First-principles data

Within r2SCAN meta-GGA, NaCd2 [P6/mmm] is found to have a resistivity at 300 K of 11.6 μΩ cm.

BaPtSb [P-6m2] was studied in DFT (PBEsol), where its resistivity at 300 K equals 54.6 μΩ cm.

Within r2SCAN meta-GGA, Pt1 Sc2 Zn1 [Fm-3m, No. 225] is found to have a resistivity at 300 K of 29.4 μΩ cm.

Al1 Zr3 [Pm-3m, No. 221] was studied in DFT (PBEsol), where its resistivity at 300 K equals 32.4 μΩ cm. Measurements on it find a resistivity of 93 μΩ cm (293 K).

Within DFT (PBEsol), Cd1 Pb1 Pd6 [Fm-3m, No. 225] is found to have a resistivity at 300 K of 20.1 μΩ cm.

As2 Ti3 Zr1 [I4/mmm, No. 139] was studied in r2SCAN meta-GGA, where its resistivity at 300 K equals 28.6 μΩ cm.

Within r2SCAN meta-GGA, Cd4 Pt1 [Im-3m, No. 229] is found to have a resistivity at 300 K of 26.4 μΩ cm.

Within r2SCAN meta-GGA, Al1 Ir1 Li1 Mg1 [F-43m, No. 216] is found to have a resistivity at 300 K of 6.0 μΩ cm.

TaH [Cccm] was studied in r2SCAN meta-GGA, where its resistivity at 300 K equals 8.7 μΩ cm.

Mg1 Rh1 Te1 [F-43m, No. 216] was studied in r2SCAN meta-GGA, where its resistivity at 300 K equals 21.3 μΩ cm.

H2 Mg1 Sc2 [I4/mmm, No. 139] was studied in r2SCAN meta-GGA, where its resistivity at 300 K equals 22.2 μΩ cm.

Within r2SCAN meta-GGA, Cd3 Y1 [Fm-3m, No. 225] is found to have a resistivity at 300 K of 14.4 μΩ cm.

Al1 Li2 Ni4 Si1 [P4/mmm, No. 123] was studied in r2SCAN meta-GGA, where its resistivity at 300 K equals 7.4 μΩ cm.

Within r2SCAN meta-GGA, K1 P2 Rh2 [I4/mmm, No. 139] is found to have a resistivity at 300 K of 19.8 μΩ cm.

Within DFT (PBEsol), B2 C1 Th1 [Pmma, No. 51] is found to have a resistivity at 300 K of 15.7 μΩ cm.

Within r2SCAN meta-GGA, C15 CaPd2 [Fd-3m] is found to have a resistivity at 300 K of 21.3 μΩ cm.

B2 ScIr [Pm-3m] was studied in r2SCAN meta-GGA, where its resistivity at 300 K equals 3.1 μΩ cm.

BaPd2Al2 [I4/mmm] was studied in DFT (PBEsol), where its resistivity at 300 K equals 15.3 μΩ cm.

Within r2SCAN meta-GGA, Zr2CTe2 [R-3m] is found to have a resistivity at 300 K of 107.1 μΩ cm.

Au1 Cu1 Sn2 [P-3m1, No. 164] was studied in r2SCAN meta-GGA, where its resistivity at 300 K equals 8.1 μΩ cm.

Within r2SCAN meta-GGA, Ac1 Be2 C1 Pt2 [I4/mmm, No. 139] is found to have a resistivity at 300 K of 8.8 μΩ cm.

Within r2SCAN meta-GGA, Ba2N [R-3m] is found to have a resistivity at 300 K of 71.8 μΩ cm. In experiments on Ba2N (R-3m), the resistivity is 160 μΩ cm (293 K, ideal resistivity).

As3 Hf2 Si1 [P-4m2, No. 115] was studied in DFT (PBEsol), where its resistivity at 300 K equals 30.4 μΩ cm.

Ge1 Sb1 Ti1 [P4/nmm, No. 129] was studied in r2SCAN meta-GGA, where its resistivity at 300 K equals 25.1 μΩ cm.